DFT results

ilmenite TiMgO3 by r²SCANh => cell volume per atom 10.2 Å3/atom; vs experimental value: volume = 10.25 Å³/atom (diffraction)
Ca2LiAsSe (P63/mmc) by DFT-HSE06 => computed minimum direct energy gap 2.93 eV, computed Eg^SOC 1.95 eV
Ga2Ni15FeSb2 (R-3m) by DFT-r2SCAN => largest atom-resolved magnetic moment 3.31 Bohr magnetons, Js 0.36 T, absolute value of the spin polarization at EF 53 %, ferromagnetic stabilization energy relative to the lowest competing magnetic order 36 meV per magnetic atom
ThCuLuS4 (P4122) by DFT-r2SCAN => G-modulus 29 GPa, modulus of elasticity in tension 76 GPa